DFT results

Compound; Space group; System; Theory; Remark; Result; experiment
As₃In₄P; Cm, monoclinic; -; SevenNet-l3i5 (machine-learned potential); -; lowest zone-centre optic mode frequency (negative when imaginary) 51.09 1/cm; -
SSeZn₂; P4̄m2, tetragonal; -; MACE-MPA-0 (machine-learned potential); -; lowest zone-centre optic mode frequency (negative when imaginary) 78.08 1/cm; -
vanadium dioxide (VO₂); Fm3̄m, cubic; under 6 GPa pressure; PBEsol; -; lowest zone-centre optic mode frequency (negative when imaginary) 77.21 1/cm; -
Co₂RuSi₆; Immm, orthorhombic; -; MACE-MPA-0 (machine-learned potential); doubtful: it relaxed to a cell whose proportions differ from the given one's by over 8%; lowest zone-centre optic mode frequency (negative when imaginary) 79.05 1/cm; -
AsGaInP; P3m1, trigonal; -; PBEsol+D3; -; lowest zone-centre optic mode frequency (negative when imaginary) 44.68 1/cm; -
GeInSbS4; I-4m2; -; MACE-MPA-0 (machine-learned potential); -; lowest zone-centre optic mode frequency (negative when imaginary) -181.2 1/cm; -
AsGa₄InSb₄; R3m, rhombohedral; -; PET-OMat-S (machine-learned potential); -; lowest zone-centre optic mode frequency (negative when imaginary) 28.82 1/cm; -
Mo₂STe₃; -; two-dimensional crystal; SevenNet-0 (machine-learned potential); -; lowest zone-centre optic mode frequency (negative when imaginary) 51.15 1/cm; -
rock salt hafnium carbide; -; -1% biaxial strain parallel to (001); PBE; -; lowest zone-centre optic mode frequency (negative when imaginary) 412.0 1/cm; -
Na₂NbO₆Ta; P4/mmm, tetragonal; -; LDA; -; lowest zone-centre optic mode frequency (negative when imaginary) -145.3 1/cm; -
hcp magnesium; P6₃/mmc, hexagonal; -1.2% biaxial strain parallel to (112̄0); PBEsol; -; lowest zone-centre optic mode frequency (negative when imaginary) 128.1 1/cm; -
FeSi-type cobalt monogermanide; -; -; PBE; -; lowest zone-centre optic mode frequency (negative when imaginary) 135.9 1/cm; -
Al₂GaSb₃; P3m1, trigonal; ε = +2.4% along [0001], all other strain components zero; PBE; -; lowest zone-centre optic mode frequency (negative when imaginary) 44.36 1/cm; -
LuCuNBr; P3m1; -; PBE; -; lowest zone-centre optic mode frequency (negative when imaginary) -32.03 1/cm; -
MgAlCH; P4/mmm, tetragonal; +1.5% [110] uniaxial strain; RPBE; -; lowest zone-centre optic mode frequency (negative when imaginary) 182.9 1/cm; -
HfMoCN; R3m; -; MACE-MPA-0 (machine-learned potential); -; lowest zone-centre optic mode frequency (negative when imaginary) 72.36 1/cm; -
gold(I) chloride (AuCl); P6₃mc, hexagonal; -; PBEsol; -; lowest zone-centre optic mode frequency (negative when imaginary) -55.13 1/cm; -
Al₂IrNb; I4̄m2, tetragonal; -; PET-OMat-S (machine-learned potential); -; lowest zone-centre optic mode frequency (negative when imaginary) 125.1 1/cm; -
Al₄Sr; I4/mmm, tetragonal; +1.5% [001] uniaxial strain; PBE; -; lowest zone-centre optic mode frequency (negative when imaginary) 69.36 1/cm; -
CORu₂; P6̄m2, hexagonal; -; MACE-MPA-0 (machine-learned potential); -; lowest zone-centre optic mode frequency (negative when imaginary) -28.32 1/cm; -
MoNi; P-6m2; -; PET-OMat-S (machine-learned potential); -; lowest zone-centre optic mode frequency (negative when imaginary) 155.3 1/cm; -
Co2Ni3Cu2; Cm; -; EAM (force field); -; lowest zone-centre optic mode frequency (negative when imaginary) 119.8 1/cm; -
Ga₃N₄Y; P3m1, trigonal; -; PET-OMat-S (machine-learned potential); -; lowest zone-centre optic mode frequency (negative when imaginary) 62.59 1/cm; -
Cs₂Pt₃S₂Se₂; Fmm2, orthorhombic; -3% [100] uniaxial strain; SevenNet-l3i5 (machine-learned potential); -; lowest zone-centre optic mode frequency (negative when imaginary) 36.37 1/cm; -
SnGe; P63mc; +2.4% biaxial strain in the (11-20) plane; SCAN; -; lowest zone-centre optic mode frequency (negative when imaginary) 39.88 1/cm; -
CdCl₆Pt; R3̄, rhombohedral; -; SevenNet-l3i5 (machine-learned potential); -; lowest zone-centre optic mode frequency (negative when imaginary) 68.59 1/cm; -
HgS₃SeZn₃; P3m1, trigonal; -; Stillinger-Weber (force field); -; lowest zone-centre optic mode frequency (negative when imaginary) 47.37 1/cm; -
rutile germanium dioxide; P4₂/mnm, tetragonal; under 5 GPa pressure; PBEsol; -; "lowest zone-centre optic mode frequency (negative when imaginary) 142.8 1/cm; relative permittivity ε_r (electronic contribution, averaged over directions) 4.300; direction-averaged n(0) 2.074"; "GeO2 (P42/mnm) at ambient pressure: electronic permittivity = 4.4 (along c); GeO2 (crystalline, 6-coordinated Ge, P42/mnm) at ambient pressure: refractive index = 2.016 (at 589 nm, mean over crystal directions if anisotropic)"
MgO₂Zn; R3̄m, rhombohedral; -; r2SCAN; -; "lowest zone-centre optic mode frequency (negative when imaginary) 112.5 1/cm; relative permittivity ε_r (electronic contribution, averaged over directions) 3.760; direction-averaged n(0) 1.939; birefringence n_∥ − n_⊥ relative to the optic axis -0.030"; -
CuPt-type AlInP₂; -; -; PBEsol; -; lowest zone-centre optic mode frequency (negative when imaginary) 74.58 1/cm; -
AlFeIn₂O₆; C2/m, monoclinic; -; MACE-MPA-0 (machine-learned potential); -; lowest zone-centre optic mode frequency (negative when imaginary) -195.1 1/cm; -
platinum(II) sulfide (PtS); P4₂/mmc, tetragonal; +1.5% biaxial strain parallel to (100); GFN1-xTB (tight binding); -; lowest zone-centre optic mode frequency (negative when imaginary) 74.35 1/cm; -